{"compound": "H2VSeO5", "space_group": "P-1", "method": "DFT-LDA", "largest spin moment on one atom [μB]": 0.939}
{"compound": "Ca3SnO", "space_group": "P4/mmm", "method": "r2SCAN meta-GGA", "volume [Å³/atom]": 22.5, "experiment": "Ca3SnO (Pm-3m): volume = 22.59 Å³/atom (diffraction)"}
{"compound": "Ca3STe2", "space_group": "P-3m1", "method": "PET-OMat-S (machine-learned potential)", "volume [Å³/atom]": 29.4}
{"compound": "Y3AgZn2", "space_group": "P4/mmm", "method": "HSE06 hybrid DFT", "remark": "doubtful: it includes the strain energy of another functional's geometry", "formation energy [eV/atom]": -0.38}
{"compound": "Zr2AuZn", "space_group": "P4/mmm", "system": "(110) face, thickness t = 8.7 Å", "method": "r²SCAN+SOC", "surface energy [J/m2]": 1.56}
{"compound": "BaRhCu2", "space_group": "R3m", "system": "(11-20) face, thickness t = 4.3 Å", "method": "PET-OMat-S (machine-learned potential)", "surface energy [J/m2]": 0.90}
{"compound": "Sr4MoO6", "space_group": "R-3c", "system": "strontium-site potassium (K_Sr) (6-fold site), 1 of 16 replaced", "method": "DFT (PBEsol)", "density of states within about 0.4 eV of the Fermi level [states/eV per atom]": 0.329, "spin polarisation near the Fermi level [%]": 76.09, "net spin moment of the cell [μB]": 7, "largest spin moment on one atom [μB]": 1.043}
{"compound": "1T-niobium(IV) sulfide", "method": "HSE06+D3(BJ)", "volume [Å³/atom]": 17.8}
{"compound": "Co16Ni2P9", "space_group": "P1", "system": "far pair", "method": "DFT (PBEsol)", "density of states within about 0.4 eV of the Fermi level [states/eV per atom]": 0.918, "spin polarisation near the Fermi level [%]": -41.85, "net spin moment of the cell [μB]": 7.05, "largest spin moment on one atom [μB]": 0.914, "interaction energy of the pair (negative for attraction) [eV]": -0.017}
{"compound": "ScAu8Ga2", "space_group": "P-1", "system": "(001) surface, 14.8 Å film", "method": "r2SCAN meta-GGA", "remark": "doubtful: it includes the strain energy of another functional's geometry", "surface energy [J/m2]": 0.71}
{"compound": "CsCl2", "space_group": "C2/m", "system": "(010) surface, 11.8 Å film", "method": "DFT (PBEsol)", "electron affinity [eV]": 3.73}
{"compound": "AuIn2Sn2Sb", "space_group": "R-3m", "method": "r2SCAN meta-GGA", "density of states within about 0.2 eV of the Fermi level [states/eV per atom]": 0.383}
{"compound": "LiMgInO3", "space_group": "Imm2", "method": "PBEsol+D3(BJ)", "mean electron effective mass [m_e]": 0.30}
{"compound": "SnGeSi4", "space_group": "P3m1", "system": "tin-site arsenic (As_Sn) (next to 1 Ge and 3 Si), 1 of 6 replaced", "method": "r2SCAN meta-GGA", "substitution energy [eV]": 0.06}
{"compound": "BeCN2", "system": "(100)-cut slab, with a thickness of about 9 Å, orientation given in the ordered crystal's own axes", "method": "sX-LDA", "electron affinity [eV]": 1.99}
{"compound": "TiV3O8", "space_group": "P1", "system": "vanadium-site iron (Fe_V) (site 1 of 3), 1 of 9 replaced", "method": "r2SCAN meta-GGA", "net spin moment of the cell [μB]": 12, "largest spin moment on one atom [μB]": 3.916}